Calculated properties

Task: estimate the r²SCAN+D3(BJ)-ATM result for MgZnO2 (space group R3m) (+2.4% biaxial strain in the (0001) plane).
Answer: static dielectric constant ε0 7.4

Q: What does GGA-PBE give for Zn3S2Se (space group P3m1) (+1.2% biaxial strain in the (11-20) plane) (remark: doubtful)?
A: The static dielectric constant ε0 is 10.2.

Task: estimate the GGA-PBEsol result for PbSb2O6 (space group P-31m) (+0.8% biaxial strain in the (10-10) plane).
Answer: static dielectric constant ε0 17.8

Task: estimate the GGA-PBE result for Ga2Al3As5 (space group No. 119) (under biaxial strain of -1.6% in the (001) plane) (remark: doubtful).
Answer: static dielectric constant ε0 13.3

Task: estimate the r²SCAN result for CuAlTi2O6 (space group No. 146) (-2.25% (0001) biaxial strain, out-of-plane dimension fixed) (remark: doubtful).
Answer: static dielectric constant ε0 23.4

Task: estimate the PBE+D3(BJ) result for SnSSe (space group No. 24) (remark: doubtful).
Answer: static dielectric constant ε0 12.5

Q: What does GGA-PBE give for GaAlN2 (space group No. 156) (+1.5% (11-20) biaxial strain, out-of-plane dimension fixed)?
A: The static dielectric constant ε0 is 10.1.

Task: estimate the GGA-PBEsol result for HfGe2Si3N8 (space group No. 5).
Answer: static dielectric constant ε0 13.0

Q: What does GGA-PBE give for anatase HfO2 (space group I41/amd)?
A: The static dielectric constant ε0 is 13.4.
When HfO2 (phase not stated) is measured, the static permittivity is 24.

Q: What does GGA-PBEsol give for w-BN (uniaxially strained by -2% along [11-20])?
A: The static dielectric constant ε0 is 6.8.
Experiment gives unstrained BN (phase not stated) a static permittivity of 4.15 (283 K, at 1 MHz).

Q: What does GGA-PBE give for tetragonal perovskite SrHfO3?
A: The static dielectric constant ε0 is 38.9.
When SrHfO3 (Pnma) is measured, the static permittivity is 28 (single crystal).

Task: estimate the GGA-PBEsol result for perovskite KMgF3 (space group No. 221).
Answer: static dielectric constant ε0 6.8
When it is measured, the static permittivity is 5.98.

Q: What does GGA-PBE give for YLuSe2F2 (space group R-3m) (+0.8% biaxial strain in the (0001) plane)?
A: The static dielectric constant ε0 is 17.7.

Task: estimate the GGA-PBE result for cubic AlN (space group No. 216).
Answer: static dielectric constant ε0 8.7
As measured, AlN (F-43m) has a static permittivity of 8.07 (film, from the ellipsometric dielectric function).

Q: What does GGA-PBE give for Sr2H3I (space group No. 164) (uniaxially strained by +2% along [1-100])?
A: The static dielectric constant ε0 is 13.3.

Task: estimate the PBE+D3(BJ) result for Al2SeS (space group No. 187).
Answer: static dielectric constant ε0 8.3

Task: estimate the GGA-PBE result for CsH2SbO4 (space group P21) (on the lattice of CsH2PO4).
Answer: static dielectric constant ε0 7.7

Task: estimate the GGA-PBEsol result for Cs2NaInCl6 (space group No. 225) (under biaxial strain of -0.8% in the (001) plane).
Answer: static dielectric constant ε0 8.3

Q: What does r²SCAN give for calcite-type AlBO3 (under biaxial strain of +3% in the (0001) plane)?
A: The static dielectric constant ε0 is 9.3.

Q: What does GGA-PBEsol give for AlAsO4 (space group I-4) (on the lattice of AlPO4)?
A: The static dielectric constant ε0 is 4.4.

Q: What does GGA-PBEsol give for Sr2NBr (space group No. 166)?
A: The static dielectric constant ε0 is 15.0.

Task: estimate the GGA-PBE result for hieratite (K2SiF6) (under biaxial strain of +3% in the (001) plane).
Answer: static dielectric constant ε0 7.5

Task: estimate the LDA result for tetragonal SiS2 (space group No. 122).
Answer: static dielectric constant ε0 8.2

Task: estimate the GGA-PBEsol result for α-quartz GeO2 (uniaxially strained by +0.75% along [1-100]).
Answer: static dielectric constant ε0 6.4
Experimentally, unstrained GeO2 (phase not stated) has a static permittivity of 7.44 (in the basal plane, 298 K, infrared).